orthorhombic ZnSeO3 (Pbca) was studied in revPBE (remark: it relaxed far from the starting structure), where its volume equals 17 Å³ per atom. Experiment gives ZnSeO3 (Pbca) a volume of 13.40 Å³/atom (diffraction).
B2 PdLu was studied in PBE+D3, where its net magnetic moment equals 0.0 μB per atom.
gamma-Ge3N4 (Fd-3m) was studied in rVV10, where its volume equals 11 Å³ per atom.
Within r²SCAN0, cubic Cr2ZnO4 (Fd-3m) is found to have a bulk modulus of 214 GPa. Measurements on it find a bulk modulus of 183.1 GPa (spinel).
KSi2P3 (C2/c) was studied in AM05, where its lattice constant a equals 10.129 Å, its lattice constant b equals 10.128 Å, its lattice constant c equals 21.211 Å and its cell angle β equals 96.85 degrees.
Within RPBE, Reuss's bound, as under hydrostatic pressure, zircon-type LuPO4 (I41/amd) is found to have a bulk modulus of 116 GPa. In the lab, it shows a bulk modulus of 169.3 GPa (Hill average of elastic constants measured by Brillouin scattering).
zinc-blende BeS was studied in DFT-r2SCAN, where its lattice constant a equals 4.869 Å. In experiments on BeS (F-43m), a = 4.85 Å (zincblende, 298 K).
BaMgF4 (Cmc21) was studied in HSEsol, where its lattice constant a equals 4.072 Å, its lattice constant b equals 14.458 Å and its lattice constant c equals 5.796 Å. Experiment gives it a = 4.127, b = 14.514, c = 5.82 Å (250 K, diffraction, on the paper's own axes).
brucite Mg(OH)2 (P-3m1) (on the r2SCAN+D4 structure) was studied in DFT-r2SCAN (remark: of the electrons alone, at long wavelengths), where its refractive index equals 1.59 and its birefringence equals 0.00397. As measured, Mg(OH)2 (P-3m1) has a refractive index of 1.559 (brucite, at 589 nm) and a size of the birefringence of 0.021 (brucite).
Within rev-vdW-DF2, A15 AlNb3 (Pm-3n) is found to have a lattice constant a of 5.170 Å. Experimentally, AlNb3 (Pm-3n) has a = 5.19 Å (powder).
Within B3LYP, monoclinic EuKSiS4 (P21) is found to have a calculated least direct gap of 1.28 eV. In experiments on EuKSiS4 (P21), the band gap is 1.72 eV.
orthorhombic SiSe2 (Ibam) (lattice parameters and atomic positions from r2SCAN+rVV10) was studied in an optimally tuned hybrid with spin-orbit coupling, where its calculated band gap equals 3.4 eV. In the lab, SiSe2 (phase not stated) shows a band gap of 2.4 eV.
Within r²SCAN+rVV10, alpha-Bi2O5Se is found to have a lattice constant a of 11.324 Å, a lattice constant b of 16.244 Å and a lattice constant c of 5.475 Å. Experiment gives it a = 11.425, b = 16.244, c = 5.487 Å (293 K, diffraction, on the paper's own axes).
Within PBE0, cubic C (Fd-3m) is found to have a bulk modulus of 471 GPa. When C (Fd-3m) is measured, the bulk modulus is 442 GPa (diamond, ultrasonic measurement).
foordite (Nb2SnO6) was studied in HSE06+D3, where its lattice constant a equals 16.960 Å, its lattice constant b equals 4.841 Å, its lattice constant c equals 5.519 Å and its cell angle β equals 91.01 degrees. Measurements on Nb2SnO6 (C2/c) find a = 17.12 Å (film, 20 nm, X-ray diffraction, on the paper's own axes).
Within DFT-PBE, tetragonal InCsCl3 (I4/m) is found to have a formation energy of -1.5 eV per atom.
cubic NdN (Fm-3m) was studied in r²SCAN-L, where its lattice constant a equals 5.153 Å. When it is measured, a = 5.15 Å (NaCl type).
Ni2Mo3O8 (P63mc) was studied in BLYP, where its lattice constant a equals 5.848 Å and its lattice constant c equals 10.060 Å. As measured, it has a = 5.757, c = 9.88 Å (300 K, powder diffraction).
Within LAK, Mg2Si (Fm-3m) is found to have a bulk modulus of 62 GPa. When it is measured, the bulk modulus is 55 GPa.
alpha-As2Te3 (C2/m) was studied in PBE+D3, where its bulk modulus equals 34 GPa. In the lab, it shows a bulk modulus of 24 GPa (powder, high-pressure X-ray diffraction).
Within DFT (LDA), V2CAs (P63/mmc) is found to have a net magnetic moment of 0.0 μB per atom.
Within revPBE, β-Mo2Bi2O9 is found to have a calculated least direct gap of 3.02 eV. As measured, it has an optical gap of 2.7 eV (direct transition assumed, diffuse reflectance Tauc plot).
Within B3LYP, CoGa3 (P42/mnm) is found to have a spin moment of Co of 0.00 μB.
Within B3LYP, Bi4Si3O12 (I-43d) is found to have an electronic permittivity of 3.63.